Task: estimate the r2SCAN result for tetragonal AuCuRh2Ta2 (P4mm) (superlattice with a 1 + 1 repeat).
Answer: average DOS within approximately ±0.4 eV of the Fermi level 0.556 states/eV per atom

Task: estimate the PET-MAD-S 1.6 (machine-learned potential) result for monoclinic TaMgCaN3 (C2).
Answer: shear modulus (VRH average) 60.64 GPa, Hill Young's modulus EH 157.9 GPa, maximum zone-centre phonon frequency ω_max of the modelled cell 808.9 cm⁻¹, Poisson's ratio νH in the Hill approximation 0.302, polycrystalline longitudinal sound velocity 6.132 km s⁻¹ and transverse acoustic velocity vT in polycrystalline form 3.264 km s⁻¹

Q: What does rMS-RPBEl give for cubic Fe2MnSi (Fm-3m)?
A: The net magnetic moment μ is 0.75 μB/atom.
Experimentally, it has a saturation moment per atom of 0.55 μB (polycrystal, 3 K, vibrating sample magnetometry).

Q: What does HSE06 give for orthorhombic ordered CsBa0.5Sr0.5Sb (Pccm) (superlattice with a 1 + 1 repeat)?
A: The calculated band gap is 1.57 eV.

Q: What does LDA give for orthorhombic NiCoFe2 (Pmmm)?
A: The average DOS within approximately ±0.4 eV of the Fermi level is 1.478 states/eV per atom, the spin polarization ratio near the Fermi energy is 22.39 % and the highest spin magnetic moment among all atomic sites is 1.861 μB.

Q: What does revTPSS give for LaRuAl3 (Pm-3m) (remark: doubtful: it includes the strain energy of another functional's geometry)?
A: The formation energy per atom is -0.45 eV atom⁻¹.

Task: estimate the SevenNet-0+D3(BJ) (machine-learned potential) result for monoclinic BiAgSrS3 (P2_1/m).
Answer: Debye temperature from elastic wave velocities 211.0 K

Q: What does LDA give for orthorhombic RuPdBaSiGe (C222) (superlattice with a 1 + 1 repeat)?
A: The average DOS within approximately ±0.4 eV of the Fermi level is 0.387 states/eV per atom.

Task: estimate the r2SCAN result for monoclinic Y2SeSF2 (P2/m) (superlattice with a 1 + 1 repeat) (remark: doubtful).
Answer: harmonic average of the effective mass of holes over crystal directions 1.027 m_e

Q: What does HSE06 give for orthorhombic ErGdB3C2 (Pmmm) (superlattice with a 2 + 2 repeat)?
A: The average DOS within approximately ±0.4 eV of the Fermi level is 0.220 states/eV per atom, the spin polarization ratio near the Fermi energy is 6.94 % and the highest spin magnetic moment among all atomic sites is 6.979 μB.

Task: estimate the SOGGA result for AgIn2 (P63/mmc) (remark: doubtful: it includes the strain energy of another functional's geometry).
Answer: formation energy per atom 0.01 eV atom⁻¹

Task: estimate the MACE-MPA-0 (machine-learned potential) result for orthorhombic GaCo2Sr (Pmmn).
Answer: volume 20.3 Å³/atom